DFT results

Zn3InGaSe6 in R3m by r2SCAN+D3(BJ) (remark: doubtful: the cells may differ in a second way, such as a distortion that only some of them made, so their differences needn't come from the stated change) → ΔH$_f$ -0.70 eV/atom
Fr$_2$MnI$_2$Cl$_4$ in I4/mmm, -0.5% equibiaxial strain in (001) by HSEsol → volume 32.8 Å3/atom
Mg3GeSe4 in I-42m by rMS-RPBEl → CBM effective mass 0.57 m_e
Ta$_3$In in Cmmm by DFT (PBEsol) → ΔH$_f$ 0.07 eV/atom
Sc2RuPt in P4/mmm, +3% biaxial strain in the (100) plane by r2SCAN meta-GGA (remark: without LO-TO splitting) → highest-frequency Γ mode without LO–TO splitting 305 cm-1
TiMoSi4C6 in Pmm2 by SCAN → average DOS within approximately ±0.4 eV of the Fermi level 0.224 states/eV per atom
Sn2PbSi5 in P-42m, -0.75% uniaxial strain along [001] by r2SCAN meta-GGA (remark: without LO-TO splitting) → highest-frequency Γ mode without LO–TO splitting 426 cm-1
Hf$_2$TaC$_3$ in P$\bar{3}$m1 by HSE06 hybrid DFT (remark: without LO-TO splitting) → highest-frequency Γ mode without LO–TO splitting 675 cm-1
ordered Zr$_{0.5}$Ti$_{0.5}$ in P$\bar{6}$m2, superlattice with a 1 + 1 repeat by r2SCAN meta-GGA → ρ$_{0λ}$ along c 13.57 10⁻¹⁶ Ω m²
B$_2$PSb in R3m, [11$\bar{2}$0] axis strained by +2%, remaining dimensions unchanged by DFT (PBEsol) (remark: doubtful: differences from other cells or methods may come from unequal k-meshes, smearings or other settings) → lowest zone-centre optic mode frequency (negative when imaginary) 82.26 cm-1
Sc2SiSe in R-3m by DFT-LDA → ΔH$_f$ -1.28 eV/atom
Tl$_2$PtBr$_5$F in I4mm by r2SCAN meta-GGA → volume 29.3 Å3/atom
YNi$_2$GeAs in I4mm by WC → calculated bandgap energy 0.00 eV
Zr$_3$Se$_4$Te$_2$ in P3m1 by r2SCAN+D3(BJ) → volume 27.3 Å3/atom
Cu$_2$CdSiS$_4$ in I$\bar{4}$2m by DFT (PBEsol) (remark: doubtful) → static ε$_r$ 10.5
Pd$_3$Sn in Pmmn by r2SCAN meta-GGA → ΔH$_f$ -0.49 eV/atom
chalcopyrite AgAlS$_2$ by optB88-vdW → calculated min. direct gap 1.952 eV; vs lab value: band gap = 3.13 eV (chalcopyrite)
MnCr$_2$Se$_4$ in P$\bar{1}$, -1% equibiaxial strain in (001) by DFT (PBEsol) (remark: doubtful: the gap is so narrow that the bands may be crossed or inverted) → calculated bandgap energy 0.04 eV
TiNbMoIr in F$\bar{4}$3m by BEEF-vdW (remark: without LO-TO splitting) → highest-frequency Γ mode without LO–TO splitting 242 cm-1
AuCu4Pd in F-43m by DFT (PBEsol) → compression modulus 173 GPa
Cs$_3$WO$_3$F$_3$ in R3 by DFT-LDA (remark: doubtful: it includes the strain energy of another functional's geometry) → ΔH$_f$ -2.79 eV/atom
AlCu in P21/m by BEEF-vdW → volume 13.9 Å3/atom; vs lab value: AlCu (C2/m): volume = 14.03 Å³/atom (diffraction)
SrAs$_2$S$_4$ in P1 by DFT (PBEsol) → average high-frequency dielectric constant 7.582, orientationally averaged refractive index in the long-wavelength limit 2.754
CrRu in Pm$\bar{3}$m by DFT (PBEsol) → a 2.943 Å, ρ 9.969 g/cc, nearest-neighbor distance averaged over all atoms 2.549 Å, average distance between Cr and its 8 nearest neighbours 2.549 Å
AlPS$_2$Se$_2$ in C2 by PET-OMat-S+D3(BJ) (machine-learned potential) → compression modulus 31 GPa
Mg5Se2Te3 in I-4m2 by r2SCAN meta-GGA → calculated bandgap energy 2.84 eV
CuTaGe in I4/mmm by PET-OMat-S (machine-learned potential) → c$_{44}$ 63.60 GPa, Poisson's ratio from the Hill-averaged bulk and shear moduli 0.301, longitudinal sound velocity v$_l$ (polycrystalline) 4.831 km/s, polycrystalline transverse sound velocity 2.576 km/s, Θ$_D$ (elastic) 348.2 K
AgZnVS3O in P1 by BLYP (remark: doubtful: it includes the strain energy of another functional's geometry) → ΔH$_f$ -0.91 eV/atom
Au2SnGeTe4 in Fmm2 by DFT (PBEsol) → average DOS within approximately ±0.2 eV of the Fermi level 0.226 states/eV per atom
CsHF in C2/m by DFT (PBEsol) → static ε$_r$ 6.8
MoCl$_6$ in R$\bar{3}$, at a pressure of 8 GPa by B1WC → calculated bandgap energy 1.38 eV
MgSe in R3m, +1.6% uniaxial deformation along [1$\bar{1}$00] by DFT (PBEsol) (remark: without LO-TO splitting) → highest-frequency Γ mode without LO–TO splitting 305 cm-1